Simulation summary

compound, symmetry, method, atomic volume [Å3/atom], experimental value
KInS2, I-4m2, rev-vdW-DF2, 25.9, KInS2 (C2/c): volume 27.91 Å³/atom (diffraction)